Calculated properties

## triclinic GeSi$_8$Sn (#1)
PET-OMAD-S (machine-learned potential) results
v$_L$ (polycrystal): 6.523 km/s
transverse acoustic velocity v$_T$ in polycrystalline form: 3.684 km/s
θ$_D$^el: 439.3 K

## Cl$_4$MnNi, In-for-Mn substitution (In$_{Mn}$) in a sheet, x_In = 25%
GGA-PBEsol results
work function: 5.24 eV

## zinc-blende ZnTe, Sb-for-Te substitution (Sb$_{Te}$), 1 out of 16
GGA-PBEsol results
length of lattice vector a: 6.064 Å
⟨d⟩ from the doped site to its 4 NNs: 2.564 Å
volume change per atom: -0.291 %

## CuPt-ordered GaInP$_2$, (11$\bar{2}$0) surface plane, 7.9-Å-thick slab
LDA results
EA: 4.32 eV

## trigonal MoS$_3$SeTa (#156)
optB88-vdW results
density of states within about 0.4 eV of the Fermi energy: 0.340 states/eV per atom

## hcp elemental potassium (#194), (0001) surface plane, 7.8-Å-thick slab
GGA-PBE results
work function: 2.46 eV
observed: K (Im-3m): work function = 2.3 eV

## cubic AlGa$_3$Sb$_4$ (#215), neutral Al vacancy (V$_{Al}$), 32-atom host supercell, chemical potentials taken from the elemental phases
PET-OMAD-S (machine-learned potential) results
defect formation energy: 1.98 eV

## orthorhombic BrClIn$_2$ (#38), atomically thin sheet, 2-layer-thick film
rev-vdW-DF2 results
remark: doubtful
ionization energy: 4.64 eV

## PbCl$_2$ (plumbous chloride), Te-for-Cl substitution (Te$_{Cl}$) in a sheet, x_Te = 12.5%
GGA-PBE results
total spin magnetic moment of the cell: 1 Bohr magnetons
maximum local spin moment: 0.409 Bohr magnetons

## rhombohedral AlCu (#166)
GGA-PBE results
length of lattice vector a: 2.789 Å
c: 24.98 Å
D$_{calc}$: 5.361 g/cm^3
⟨d$_{NN}$⟩: 2.566 Å
separation of the closest pair of atoms: 2.566 Å
observed: AlCu (η, C2/m): density = 5.31 g/cm³

## Tl6Sb5Bi (P-4m2)
r²SCAN results
density of states within about 0.4 eV of the Fermi energy: 0.162 states/eV per atom

## monoclinic Co$_2$Pd$_2$Si$_4$TiV$_3$ (#6)
GGA-PBEsol results
density of states within about 0.4 eV of the Fermi energy: 0.707 states/eV per atom
excess enthalpy over a mechanical mixture of Pm TiV$_3$Co$_4$Si$_4$ and Pm TiV$_3$Pd$_4$Si$_4$: 10.61 meV per atom